| formula | space group | functional | remark | result | observed |
|---|---|---|---|---|---|
| Sr3Ag3Sn | C2/m | r²SCAN | - | resistivity times mean free path along worst axis 110 ×10⁻¹⁶ Ω m² | - |
| Pb₃FeLa₅ | P6₃/mcm, no. 193 | r²SCAN | - | states at the Fermi level per eV per atom of its element (La 5d) 0.50; states at the Fermi level per eV per atom of its element (La 4f) 0.051; states at the Fermi level per eV per atom of its element (Fe 3d) 0.45; states at the Fermi level per eV per atom of its element (Pb 6s) 0.007; states at the Fermi level per eV per atom of its element (Pb 6p) 0.15 | - |
| Al₃CoNb₂ | P6₃/mmc, no. 194 | r²SCAN | - | mean Bader basin volume (Nb) 17.0 Å³; mean Bader basin volume (Co) 22.3 Å³; mean Bader basin volume (Al) 10.8 Å³ | - |
| Ir₂MgO₆ | P4₂/mnm, no. 136 | r²SCAN | - | electrons per atom (filled shells, Ir 5d) 6.4; band centre from the Fermi level (filled shells, Ir 5d) -4.15 eV; electrons per atom (filled shells, O 2p) 4.9; band centre from the Fermi level (filled shells, O 2p) -4.20 eV | - |
| Ag₃Li₄RbF₁₂ | Im-3, no. 204 | r²SCAN | - | nearest neighbours (Ag–F) 2.05 Å; nearest neighbours (Li–F) 2.05 Å; nearest neighbours (Rb–F) 2.81 Å | - |
| CaYbI4 | C2/m | HSE | - | calculated band gap 3.1 eV | - |
| aplowite CoSO₄·4H₂O | - | r2SCAN+U+rVV10 | - | largest spin moment within a sphere 2.64 μB; best other order less best altermagnet -0.1 meV per magnetic atom | - |
| C30H30N8O6 | P-1 | r2SCAN+rVV10 | - | volume 9 Å³/atom | - |
| CrTaB | Pnma, no. 62 | r²SCAN | - | states at the Fermi level 0.36 per eV per atom | - |
| TeSeBr | Cmcm, no. 63 | r2SCAN+rVV10 | - | volume 31 Å³/atom | - |
| SnCaO₃ | P2₁/c, no. 14 | r²SCAN | - | electron mass (along b) 0.34 m_e; electron mass (at 14° from [101]) 0.39 m_e; electron mass (at 21° from [10−1]) 0.43 m_e | - |
| K2U2SnTe6 | C2/m | r2SCAN+rVV10 | - | sizes of spin moments (with spin-orbit coupling, U) 2.10 μB | - |
| ordered SrPd₂Sn₁.₅Ge₀.₅ | P-4m2, no. 115 | r²SCAN | - | mean Bader basin volume (Sr) 19.4 Å³; mean Bader basin volume (Pd) 23.6 Å³; mean Bader basin volume (Sn) 23.7 Å³; mean Bader basin volume (Ge) 21.3 Å³ | - |
| CoSc₆Te₂ | P-62m, no. 189 | r²SCAN | - | mean Bader charge (Sc) 1.18 e; mean Bader charge (Co) -3.34 e; mean Bader charge (Te) -1.88 e | - |
| NpHgLiO₅ | C2/c, no. 15 | r2SCAN shifted to the HSE06 gap + spin-orbit coupling | - | calculated onset above band gap 0.05 eV; onset of direct absorption at 10 per μm 3.14 eV; direct absorption at 589 nm 0.00 per μm; efficiency of an ideal solar cell 0.5 μm thick by direct absorption 15.0 % | - |
| AgNi(CO3)2 | C2/c | r2SCAN+U | - | electrons per atom (filled shells, O 2p) 4.8; band centre from the valence band top (filled shells, O 2p) -4.13 eV | - |
| MnTe | P2₁/m, no. 11 | r2SCAN+rVV10 | - | energy above hull 62 meV/atom; cohesive energy 3.49 eV/atom; density 5.48 g/cm³; formation energy with spin-orbit coupling -0.497 eV/atom | MnTe (P63/mmc): cohesive energy 585 kJ/mol (heats of formation), formation enthalpy -109 kJ/mol (at 298 K, from electromotive forces at 300–450 K); MnTe (hexagonal, P63/mmc): density 6 g/cm³ (298 K) |
| Fr3RbTe2 | P-4m2 | r2SCAN+rVV10 | - | volume 59 Å³/atom | - |
| Pd₂Mg₅Y | Immm, no. 71 | r²SCAN | - | interband ε2 (0.5 eV) 109; interband ε2 (0.75 eV) 59; interband ε2 (1 eV) 35; interband ε2 (1.25 eV) 23; interband ε2 (1.5 eV) 16; interband ε2 (2 eV) 9.0 | - |
| ordered Fe₂CoGe₀.₅Si₀.₅ | P-4m2, no. 115 | r²SCAN | - | plasma frequency 5.48 eV; rms Fermi velocity 4.39 ×10⁵ m/s; resistivity times mean free path 9.38 ×10⁻¹⁶ Ω m²; lowest plasma frequency 5.46 eV; highest plasma frequency 5.49 eV; resistivity times mean free path along best axis 9.24 ×10⁻¹⁶ Ω m² | - |
| SrCuGa3 | Cmcm | r²SCAN | metallic, and in good metals electrons carry most of the heat | bulk over shear modulus 1.77; longitudinal sound speed 4.35 km/s; transverse sound speed 2.47 km/s; mean sound speed 2.75 km/s; Debye temperature 303 K; minimum lattice thermal conductivity 0.71 W/(m K) | - |
| HfBiLiS₄ | Imma, no. 74 | r²SCAN | - | electron effective mass 0.69 m_e | - |
| V₂CrTe₆ | C2/m, no. 12 | r2SCAN+rVV10 | - | quadrupole coupling size (V) 3.76 MHz; highest NQR line (V) 0.723 MHz | - |
| AuCuTe₂Se₂ | P2/c, no. 13 | r²SCAN | - | mean Bader basin volume (Cu) 14.7 Å³; mean Bader basin volume (Au) 23.4 Å³; mean Bader basin volume (Te) 29.6 Å³; mean Bader basin volume (Se) 25.9 Å³ | - |